PBEsol gives Chevrel phase Mo$_{6}$CaS$_{8}$ (+1.6% uniaxial strain along [0001]) a mean atomic volume of 17.9 Å³ per atom.

GFN1-xTB (tight binding) gives Al$_{3}$PAs$_{2}$ (P3m1) a mean atomic volume of 21.5 Å³ per atom.

CHGNet 0.3.0 (machine-learned potential) gives NiMgTi2O6 (R3) a mean atomic volume of 10.4 Å³ per atom.

LDA gives Cs2SnCdCl6 (P4/mmm) a mean atomic volume of 29.6 Å³ per atom.

PBE gives SrPdF4 (I4/mcm) a mean atomic volume of 15.8 Å³ per atom.

PBE+U gives KZnVF$_{6}$ (Imma) a mean atomic volume of 16.2 Å³ per atom.

r2SCAN gives NaSn$_{5}$ (P$\bar{4}$2$_{1}$m) a mean atomic volume of 29.9 Å³ per atom.

LDA gives ordered Zr$_{0.5}$Ti$_{0.5}$Si$_{2}$ (Pmmn) (+3% biaxial strain in the (010) plane) a mean atomic volume of 15.6 Å³ per atom.

r2SCAN predicts that TaNbC2 (Fd-3m) has a mean atomic volume of 11.2 Å³ per atom.

MACE-MPA-0 (machine-learned potential) predicts that In2NP (P3m1) (-0.8% uniaxial strain along [1-100]) has a mean atomic volume of 20.5 Å³ per atom.

PET-OMat-S+D3(BJ) (machine-learned potential) predicts that BiSbSe$_{3}$ (R3m) has a mean atomic volume of 27.4 Å³ per atom.

r²SCAN+rVV10 gives HfSnSe$_{2}$Te$_{2}$ (P3m1) a mean atomic volume of 28.9 Å³ per atom.

PBE+D3(BJ) predicts that ordered W$_{0.75}$Mo$_{0.25}$Se$_{2}$ (Imm2) (+0.8% biaxial strain in the (010) plane) has a mean atomic volume of 20.1 Å³ per atom.

PBE predicts that Pb$_{8}$S$_{2}$Se$_{3}$Te$_{3}$ (Pm) has a mean atomic volume of 38.5 Å³ per atom.

PBE gives LaBiSc2O6 (I-42m) a mean atomic volume of 13.4 Å³ per atom.

PBEsol predicts that AlB2-type vanadium diboride has a mean atomic volume of 7.7 Å³ per atom. Experimentally, VB2 (P6/mmm) has a volume of 7.82 Å³/atom (diffraction).